With PBEsol, we obtain for ScAuGe (P63mc) a cell volume per atom of 18.2 Å^3/atom. In experiments on it, the volume is 18.34 Å³/atom (diffraction).

Calculations on Sr$_{2}$ZnN$_{2}$ (I4/mmm) with r2SCAN+rVV10 yield a cell volume per atom of 18.7 Å^3/atom. Experiment gives it a volume of 19.24 Å³/atom (diffraction).

With r2SCAN+rVV10, we obtain for Tl$_{2}$HfCl$_{6}$ (Fm-3m) a cell volume per atom of 26.9 Å^3/atom.

Calculations on Li3TlSi (R3m) with r²SCAN yield a cell volume per atom of 17.1 Å^3/atom.

With HSE06, we obtain for chalcopyrite ZnSiAs2 (I-42d) a cell volume per atom of 21.7 Å^3/atom.

With r²SCAN, we obtain for PaRu2P2 (P-3m1) a cell volume per atom of 17.1 Å^3/atom.

Calculations on Sr2AuN (Cmcm) with r²SCAN yield a cell volume per atom of 23.5 Å^3/atom. When Sr2AuN (Cmcm) is measured, the volume is 23.61 Å³/atom (diffraction).

With r²SCAN, we obtain for monoclinic Bi$_{2}$O$_{3}$ a cell volume per atom of 16.7 Å^3/atom. Experiment gives it a volume of 16.47 Å³/atom (diffraction).

With r²SCAN, we obtain for Li$_{3}$Ni$_{2}$Cu$_{3}$ (P-62m) a cell volume per atom of 12.5 Å^3/atom.

With r²SCAN, we obtain for Sn$_{2}$SeS$_{3}$ (R-3m) a cell volume per atom of 25.6 Å^3/atom.

Calculations on LuSeF (Pmmn) with r2SCAN+D4 yield a cell volume per atom of 22.9 Å^3/atom.

With PBEsol, we obtain for V$_{14}$OsSb (Pm-3m) a cell volume per atom of 13.4 Å^3/atom.

Calculations on SrAlSn (P3m1) with r²SCAN yield a cell volume per atom of 29.3 Å^3/atom.

Calculations on 2H-WSe2 (P63/mmc) with r2SCAN+rVV10 yield a cell volume per atom of 20.7 Å^3/atom. In experiments on it, the volume is 20.26 Å³/atom (diffraction).

Calculations on NaCaLaN2 (P3m1) with r2SCAN+rVV10 yield a cell volume per atom of 16.9 Å^3/atom.

Calculations on CaPt3P (P4/nmm) with r2SCAN+rVV10 yield a cell volume per atom of 17.4 Å^3/atom.

Calculations on GaTeCl (Pnma) with r2SCAN+rVV10 yield a cell volume per atom of 30.0 Å^3/atom. In the lab, GaTeCl (Pnnm) shows a volume of 28.80 Å³/atom (diffraction).

With r2SCAN+D4, we obtain for SO3ClF (P21) a cell volume per atom of 17.2 Å^3/atom.

With PBE, we obtain for ZrHCl (R-3m) a cell volume per atom of 17.0 Å^3/atom.

With r²SCAN, we obtain for Sc$_{3}$HgC (Pm-3m) a cell volume per atom of 18.4 Å^3/atom.

Calculations on K$_{3}$Be$_{2}$ZnSb$_{3}$ (P-6m2) with r²SCAN yield a cell volume per atom of 29.1 Å^3/atom.

Calculations on NaNbSi2O7·3H2O (P1) with r²SCAN yield a cell volume per atom of 9.8 Å^3/atom.

Calculations on TaTc$_{6}$Ga (P-6m2) with r²SCAN yield a cell volume per atom of 14.7 Å^3/atom.

With r²SCAN, we obtain for Sr$_{4}$Pt$_{4}$SiP$_{3}$ (R3) a cell volume per atom of 22.1 Å^3/atom.